Simulation summary

DFT (PBE) run on In3Al2As4Sb in Cm finished: electron effective mass = 0.03 electron masses
PET-MAD-S 1.6 (machine-learned potential) run on BaAlSn in P-6m2, on the lattice of BaAlGe finished: bulk modulus = 72 GPa
PBE0 run on TiZnLi2H8 in P-1, triclinic, -3% strain applied along the [001] axis finished: computed smallest direct gap = 3.188 eV
SevenNet-l3i5 (machine-learned potential) run on YCd4AsO4 in P4/mmm (remark: without LO-TO splitting) finished: highest zone-center phonon = 422 cm⁻¹
WC run on GaTlSSe, isolated sheet finished: computed band gap = 0.42 eV
r²SCAN+D4 run on InLiB2Si2 in P-3m1, trigonal, at 3 gigapascals finished: computed band gap = 0.00 eV
r²SCAN+rVV10 run on L12 YPt3 in Pm-3m finished: volume = 17.1 Å³ per atom; vs experiment: volume 16.93 Å³/atom (diffraction)
DFT (LDA) run on AlFeY2O6 in Fm-3m, cubic finished: magnetic moment = 0.10 μB per atom
SevenNet-l3i5+D3(BJ) (machine-learned potential) run on Zn4CdSSe4 in Imm2, orthorhombic, shear strain of +2.4% between the [001] and [100] directions finished: energy relative to the unstrained cell = 1.104 meV/atom, shear stress = 0.640 GPa
hybrid DFT (HSE06) run on barium titanium oxide (BaTiO3) in Amm2, orthorhombic, (001)-plane biaxial strain: -2.4%, cell clamped out of plane finished: computed smallest direct gap = 3.543 eV; vs experiment: unstrained BaTiO3 (tetragonal, P4mm): smallest direct gap 3.05 eV (single crystal, 298 K, from k^2 extrapolation, optical absorption edge)
DFT (PBE) run on titania (anatase), uniaxial strain ∥ [001]: -2.25%, transverse dimensions constant finished: computed smallest direct gap = 2.407 eV; vs experiment: unstrained TiO2 (anatase, I41/amd): smallest direct gap 3.98 eV (experiment quoted from earlier work)
MACE-MPA-0 (machine-learned potential) run on Ge3SnTi2O9 in P4/mmm, tetragonal finished: volume = 12.3 Å³ per atom
DFT (PBEsol) run on CsPbBr2I in P4/mmm, +1.6% uniaxial strain along [110], other dimensions held finished: energy relative to the unstrained cell = 1.051 meV/atom, uniaxial stress, positive in tension = 0.509 GPa
DFT (r2SCAN) run on MnRbCs2F5 in P4/mbm, tetragonal finished: magnetic moment = 0.56 μB per atom
rev-vdW-DF2 run on Cr2OSeBr2 in Pmm2, orthorhombic finished: largest spin moment on one atom = 3.075 μB
EAM (force field) run on TaTi in P-6m2, hexagonal finished: volume = 17.7 Å³ per atom
DFT (r2SCAN) run on 4H-germanium, under biaxial strain of +1% in the (0001) plane finished: lowest optical phonon at the zone centre (negative if imaginary) = 52.26 cm⁻¹
DFT (PBE) run on RuTiO4 in P2_1/c, monoclinic, at 5 gigapascals finished: density of states within about 0.4 eV of the Fermi level = 0.629 states/eV per atom, spin polarisation near the Fermi level = -14.88 %, largest spin moment on one atom = 0.309 μB
PET-OMAD-S (machine-learned potential) run on ordered AlP0.75As0.25 in Amm2, orthorhombic finished: lowest optical phonon at the zone centre (negative if imaginary) = 76.38 cm⁻¹
PBE+D3(BJ) run on GeCrTe3 in R-3, rhombohedral, (0001)-plane biaxial strain: +2%, cell clamped out of plane finished: magnetic moment = 0.60 μB per atom; vs experiment: unstrained GeCrTe3 (layered van der Waals honeycomb, R-3): saturation moment per atom 0.6 μB (single crystal, 2 K, isothermal magnetization)
PBE0@PBE run on silicon dioxide (SiO2) in Fddd, orthorhombic finished: computed smallest direct gap = 8.308 eV; vs experiment: SiO2 (P42/mnm): optical gap 8.75 eV (single crystal, 290 K, optical absorption threshold)
DFT (PBEsol) run on ordered W0.5Mo0.5Se2, isolated sheet, in-plane ε_xx = ε_yy = +3% finished: lowest optical phonon at the zone centre (negative if imaginary) = 95.95 cm⁻¹
DFT (LDA) run on hexagonal zinc telluride in P6_3mc, hexagonal, under biaxial strain of +1.5% in the (0001) plane (remark: doubtful: it includes the strain energy of another functional's geometry) finished: energy relative to the unstrained cell = 11.03 meV/atom
DFT (PBE) run on Hf2GeO6 in Immm, orthorhombic finished: volume = 10.5 Å³ per atom
DFT (PBEsol) run on CuCo2 in P-3m1 (remark: without LO-TO splitting) finished: highest zone-center phonon = 299 cm⁻¹
DFT (PBE) run on ordered Cd0.25Zn0.75O in Cm, monoclinic finished: lattice constant a = 10.88 Å, lattice constant b = 6.751 Å, lattice constant c = 7.981 Å, density = 5.743 g/cm³, mean distance to the nearest neighbour = 2.029 Å, β of the conventional cell = 132.7 °
PBE+D3(BJ) run on cadmium(II) chloride (CdCl2) in R-3m, rhombohedral, under biaxial strain of +3% in the (0001) plane finished: lowest optical phonon at the zone centre (negative if imaginary) = 126.2 cm⁻¹, mean electronic relative permittivity = 3.466, long-wavelength refractive index (mean over directions) = 1.862, birefringence (extraordinary less ordinary index) = -0.183; vs experiment: unstrained CdCl2 (R-3m): refractive index 1.714 (at 589 nm, least principal value)
MS2 run on Zr2HfSiO8 in C2/m, monoclinic, -3% strain applied along the [100] axis finished: volume = 11.2 Å³ per atom
vdW-DF-cx run on NiPtGe2 in P2_1/m, monoclinic finished: volume = 15.1 Å³ per atom
DFT (PBEsol) run on Zr2CN in R-3m, rhombohedral, -2.25% strain applied along the [11-20] axis finished: volume = 12.1 Å³ per atom
DFT (PBE) run on NbTaSe5 in Cmcm, orthorhombic, at 3 gigapascals finished: volume = 37.2 Å³ per atom
DFT (LDA) run on rock-salt caesium fluoride in Fm-3m, cubic, at 4 gigapascals finished: hole mass (harmonic mean over directions) = 1.463 m_e